Calculated properties

Boltzmann equation in r²SCAN+U predicts that CaLaFeSnO6 in Pc (remark: without scattering by spins) has a κ_L,max/κ_L,min at room temperature from the r²SCAN+U phonon BTE of 1.15, a lowest directional κ_L at room temperature (r²SCAN+U) of 3.50 W m-1 K-1 and a r2SCAN+U BTE lattice thermal conductivity κ_lat at room temperature, averaged over x, y and z of 3.81 W m-1 K-1. Boltzmann equation in r²SCAN+U predicts that orthorhombic O5SiV2 in Fddd, #70 (remark: without scattering by spins) has a κ_L,max/κ_L,min at room temperature from the r²SCAN+U phonon BTE of 2.47, a lattice thermal conductivity along the least conductive direction at room temperature (BTE, r2SCAN+U) of 6.87 W m-1 K-1 and an average κ_lat (r2SCAN+U, 300 K) of 13.2 W m-1 K-1. Boltzmann equation in r²SCAN+U gives CoO2 in C2/m (remark: without scattering by spins) a κ_L,max/κ_L,min at room temperature from the r²SCAN+U phonon BTE of 4.48, a lattice thermal conductivity along the least conductive direction at room temperature (BTE, r2SCAN+U) of 26.13 W m-1 K-1 and a r2SCAN+U BTE lattice thermal conductivity κ_lat at room temperature, averaged over x, y and z of 58.44 W m-1 K-1. Boltzmann equation in r²SCAN+U gives monoclinic Cu2Fe2Ge4O13 in P21/m, #11 (remark: without scattering by spins) a κ_L,max/κ_L,min at room temperature from the r²SCAN+U phonon BTE of 1.39, a lattice thermal conductivity along the least conductive direction at room temperature (BTE, r2SCAN+U) of 2.85 W m-1 K-1 and an average κ_lat (r2SCAN+U, 300 K) of 3.24 W m-1 K-1. Boltzmann equation in r²SCAN+U gives delafossite cuprous ferrite (remark: without scattering by spins) a κ_L,max/κ_L,min at room temperature from the r²SCAN+U phonon BTE of 1.90, a lowest directional κ_L at room temperature (r²SCAN+U) of 17.14 W m-1 K-1 and a r2SCAN+U BTE lattice thermal conductivity κ_lat at room temperature, averaged over x, y and z of 22.28 W m-1 K-1. As measured, it has a thermal conductivity of 6 W/(m K) (304 K). Boltzmann equation in r²SCAN+U predicts that monoclinic FFeO3Se in P21/c, #14 (remark: without scattering by spins) has a κ_L,max/κ_L,min at room temperature from the r²SCAN+U phonon BTE of 1.48, a lattice thermal conductivity along the least conductive direction at room temperature (BTE, r2SCAN+U) of 3.90 W m-1 K-1 and an average κ_lat (r2SCAN+U, 300 K) of 4.64 W m-1 K-1. Boltzmann equation in r²SCAN+U gives Bi2NiO6 in P42/mnm (remark: without scattering by spins) a κ_L,max/κ_L,min at room temperature from the r²SCAN+U phonon BTE of 1.05, a lattice thermal conductivity along the least conductive direction at room temperature (BTE, r2SCAN+U) of 10.69 W m-1 K-1 and an average κ_lat (r2SCAN+U, 300 K) of 10.86 W m-1 K-1. Boltzmann equation in r²SCAN+U predicts that Zn4CoO5 in P3m1 (remark: without scattering by spins) has a κ_L,max/κ_L,min at room temperature from the r²SCAN+U phonon BTE of 1.14, a lattice thermal conductivity along the least conductive direction at room temperature (BTE, r2SCAN+U) of 36.33 W m-1 K-1 and a r2SCAN+U BTE lattice thermal conductivity κ_lat at room temperature, averaged over x, y and z of 39.66 W m-1 K-1. Boltzmann equation in r²SCAN+U gives rhombohedral nickel stannate in R-3, #148 (remark: without scattering by spins) a κ_L,max/κ_L,min at room temperature from the r²SCAN+U phonon BTE of 1.06, a lattice thermal conductivity along the least conductive direction at room temperature (BTE, r2SCAN+U) of 13.69 W m-1 K-1 and an average κ_lat (r2SCAN+U, 300 K) of 14.0 W m-1 K-1. Boltzmann equation in r²SCAN+U predicts that cubic ClCrCu6O8 in Fm-3m, #225 (remark: without scattering by electrons or spins; metallic, and in good metals electrons carry most of the heat; the lattice part leaves out scattering by electrons, so may be too high) has a κ_L,max/κ_L,min at room temperature from the r²SCAN+U phonon BTE of 1.00, a lattice thermal conductivity along the least conductive direction at room temperature (BTE, r2SCAN+U) of 9.03 W m-1 K-1 and a r2SCAN+U BTE lattice thermal conductivity κ_lat at room temperature, averaged over x, y and z of 9.03 W m-1 K-1. Boltzmann equation in r²SCAN+U gives Ca3Mo2O7 in Cc (remark: without scattering by spins) a κ_L,max/κ_L,min at room temperature from the r²SCAN+U phonon BTE of 1.30, a lattice thermal conductivity along the least conductive direction at room temperature (BTE, r2SCAN+U) of 4.29 W m-1 K-1 and an average κ_lat (r2SCAN+U, 300 K) of 4.97 W m-1 K-1. Boltzmann equation in r²SCAN+U predicts that monoclinic Cu2O5W in C2/m, #12 (remark: without scattering by spins) has a κ_L,max/κ_L,min at room temperature from the r²SCAN+U phonon BTE of 2.53, a lattice thermal conductivity along the least conductive direction at room temperature (BTE, r2SCAN+U) of 1.12 W m-1 K-1 and an average κ_lat (r2SCAN+U, 300 K) of 1.73 W m-1 K-1. Boltzmann equation in r²SCAN+U gives orthorhombic MgO3V in Cmcm, #63 (remark: without scattering by spins) a κ_L,max/κ_L,min at room temperature from the r²SCAN+U phonon BTE of 1.36, a lattice thermal conductivity along the least conductive direction at room temperature (BTE, r2SCAN+U) of 10.63 W m-1 K-1 and an average κ_lat (r2SCAN+U, 300 K) of 13.0 W m-1 K-1. Boltzmann equation in r²SCAN+U gives trigonal Ca2O3V in P-3m1, #164 (remark: without scattering by spins) a κ_L,max/κ_L,min at room temperature from the r²SCAN+U phonon BTE of 1.10, a lattice thermal conductivity along the least conductive direction at room temperature (BTE, r2SCAN+U) of 24.22 W m-1 K-1, a r2SCAN+U BTE lattice thermal conductivity κ_lat at room temperature, averaged over x, y and z of 25.90 W m-1 K-1 and a κ_l,avg at room temperature and grain size d = 20 nm from r²SCAN+U of 9.54 W m-1 K-1. Boltzmann equation in r²SCAN+U predicts that cubic MgMo2O4 in Fd-3m, #227 (remark: without scattering by spins) has a κ_L,max/κ_L,min at room temperature from the r²SCAN+U phonon BTE of 1.00, a lattice thermal conductivity along the least conductive direction at room temperature (BTE, r2SCAN+U) of 30.79 W m-1 K-1 and an average κ_lat (r2SCAN+U, 300 K) of 30.8 W m-1 K-1. Boltzmann equation in r²SCAN+U gives NaMnAsO4 in Pnma (remark: without scattering by spins) a κ_L,max/κ_L,min at room temperature from the r²SCAN+U phonon BTE of 1.41, a lattice thermal conductivity along the least conductive direction at room temperature (BTE, r2SCAN+U) of 2.42 W m-1 K-1 and a r2SCAN+U BTE lattice thermal conductivity κ_lat at room temperature, averaged over x, y and z of 2.95 W m-1 K-1. Boltzmann equation in r²SCAN+U gives braunite (Mn7O12Si) (remark: without scattering by spins) a κ_L,max/κ_L,min at room temperature from the r²SCAN+U phonon BTE of 1.06, a lowest directional κ_L at room temperature (r²SCAN+U) of 2.93 W m-1 K-1 and a r2SCAN+U BTE lattice thermal conductivity κ_lat at room temperature, averaged over x, y and z of 2.98 W m-1 K-1. Boltzmann equation in r²SCAN+U gives monoclinic Ca2MnO6Ti in P21/c, #14 (remark: without scattering by spins) a κ_L,max/κ_L,min at room temperature from the r²SCAN+U phonon BTE of 1.11, a lattice thermal conductivity along the least conductive direction at room temperature (BTE, r2SCAN+U) of 6.77 W m-1 K-1, a r2SCAN+U BTE lattice thermal conductivity κ_lat at room temperature, averaged over x, y and z of 7.06 W m-1 K-1 and a κ_l,avg at room temperature and grain size d = 50 nm from r²SCAN+U of 4.5 W m-1 K-1. Boltzmann equation in r²SCAN+U predicts that zircon gadolinium vanadate (remark: without scattering by spins) has a κ_L,max/κ_L,min at room temperature from the r²SCAN+U phonon BTE of 1.24, a lattice thermal conductivity along the least conductive direction at room temperature (BTE, r2SCAN+U) of 7.48 W m-1 K-1 and an average κ_lat (r2SCAN+U, 300 K) of 8.08 W m-1 K-1. As measured, it has a thermal conductivity of 12.3 W/(m K) (along c, 300 K, steady-state longitudinal heat flow). Boltzmann equation in r²SCAN+U predicts that V2SiO4 in Fd-3m (remark: without scattering by spins) has a κ_L,max/κ_L,min at room temperature from the r²SCAN+U phonon BTE of 1.00, a lattice thermal conductivity along the least conductive direction at room temperature (BTE, r2SCAN+U) of 39.59 W m-1 K-1 and a r2SCAN+U BTE lattice thermal conductivity κ_lat at room temperature, averaged over x, y and z of 39.59 W m-1 K-1. Boltzmann equation in r²SCAN+U gives MgV4O10 in P-1 (remark: without scattering by spins) a κ_L,max/κ_L,min at room temperature from the r²SCAN+U phonon BTE of 1.52, a lattice thermal conductivity along the least conductive direction at room temperature (BTE, r2SCAN+U) of 6.98 W m-1 K-1 and an average κ_lat (r2SCAN+U, 300 K) of 9.01 W m-1 K-1. Boltzmann equation in r²SCAN+U gives tetragonal MnO4SnZn in P4122, #91 (remark: without scattering by spins) a κ_L,max/κ_L,min at room temperature from the r²SCAN+U phonon BTE of 1.13, a lowest directional κ_L at room temperature (r²SCAN+U) of 6.07 W m-1 K-1 and a r2SCAN+U BTE lattice thermal conductivity κ_lat at room temperature, averaged over x, y and z of 6.34 W m-1 K-1. Boltzmann equation in r²SCAN+U gives Li5Ni3Ti2O10 in P-1 (remark: without scattering by spins) a κ_L,max/κ_L,min at room temperature from the r²SCAN+U phonon BTE of 1.28, a lattice thermal conductivity along the least conductive direction at room temperature (BTE, r2SCAN+U) of 4.94 W m-1 K-1 and an average κ_lat (r2SCAN+U, 300 K) of 5.76 W m-1 K-1. Boltzmann equation in r²SCAN+U predicts that rhombohedral As3CoMgO12Ti in R3c, #161 (remark: without scattering by spins) has a κ_L,max/κ_L,min at room temperature from the r²SCAN+U phonon BTE of 1.05, a lattice thermal conductivity along the least conductive direction at room temperature (BTE, r2SCAN+U) of 2.35 W m-1 K-1 and an average κ_lat (r2SCAN+U, 300 K) of 2.39 W m-1 K-1. Boltzmann equation in r²SCAN+U gives rhombohedral CoMgO12P3Zr in R3c, #161 (remark: without scattering by spins) a κ_L,max/κ_L,min at room temperature from the r²SCAN+U phonon BTE of 1.19, a lattice thermal conductivity along the least conductive direction at room temperature (BTE, r2SCAN+U) of 1.27 W m-1 K-1 and an average κ_lat (r2SCAN+U, 300 K) of 1.43 W m-1 K-1. Boltzmann equation in r²SCAN+U predicts that orthorhombic MnO5V2 in Cmcm, #63 (remark: without scattering by spins) has a κ_L,max/κ_L,min at room temperature from the r²SCAN+U phonon BTE of 1.06, a lattice thermal conductivity along the least conductive direction at room temperature (BTE, r2SCAN+U) of 9.68 W m-1 K-1 and an average κ_lat (r2SCAN+U, 300 K) of 9.94 W m-1 K-1. Boltzmann equation in r²SCAN+U predicts that CuGeO3 in R-3 (remark: without scattering by spins) has a κ_L,max/κ_L,min at room temperature from the r²SCAN+U phonon BTE of 1.25, a lowest directional κ_L at room temperature (r²SCAN+U) of 3.04 W m-1 K-1 and a r2SCAN+U BTE lattice thermal conductivity κ_lat at room temperature, averaged over x, y and z of 3.30 W m-1 K-1. Boltzmann equation in r²SCAN+U predicts that MnTaO4 in P-1 (remark: without scattering by spins) has a κ_L,max/κ_L,min at room temperature from the r²SCAN+U phonon BTE of 2.00, a lattice thermal conductivity along the least conductive direction at room temperature (BTE, r2SCAN+U) of 5.53 W m-1 K-1 and an average κ_lat (r2SCAN+U, 300 K) of 8.50 W m-1 K-1. Boltzmann equation in r²SCAN+U gives monoclinic HNaO8P2V in Pc, #7 (remark: without scattering by spins) a κ_L,max/κ_L,min at room temperature from the r²SCAN+U phonon BTE of 2.07, a lattice thermal conductivity along the least conductive direction at room temperature (BTE, r2SCAN+U) of 1.75 W m-1 K-1 and an average κ_lat (r2SCAN+U, 300 K) of 2.63 W m-1 K-1. Boltzmann equation in r²SCAN+U gives triclinic AsMg2MnO6 in P1, #1 (remark: without scattering by spins) a κ_L,max/κ_L,min at room temperature from the r²SCAN+U phonon BTE of 1.41, a lattice thermal conductivity along the least conductive direction at room temperature (BTE, r2SCAN+U) of 10.10 W m-1 K-1 and an average κ_lat (r2SCAN+U, 300 K) of 12.73 W m-1 K-1. Boltzmann equation in r²SCAN+U predicts that trigonal Nb2Ni4O9 in P-3c1, #165 (remark: without scattering by spins) has a κ_L,max/κ_L,min at room temperature from the r²SCAN+U phonon BTE of 1.09, a lattice thermal conductivity along the least conductive direction at room temperature (BTE, r2SCAN+U) of 6.56 W m-1 K-1, a r2SCAN+U BTE lattice thermal conductivity κ_lat at room temperature, averaged over x, y and z of 6.95 W m-1 K-1 and a κ_l,avg at room temperature and grain size d = 20 nm from r²SCAN+U of 2.75 W m-1 K-1. Boltzmann equation in r²SCAN+U gives CaV2(PO4)2F2 in C2 (remark: without scattering by spins) a κ_L,max/κ_L,min at room temperature from the r²SCAN+U phonon BTE of 1.19, a lattice thermal conductivity along the least conductive direction at room temperature (BTE, r2SCAN+U) of 1.46 W m-1 K-1 and an average κ_lat (r2SCAN+U, 300 K) of 1.59 W m-1 K-1.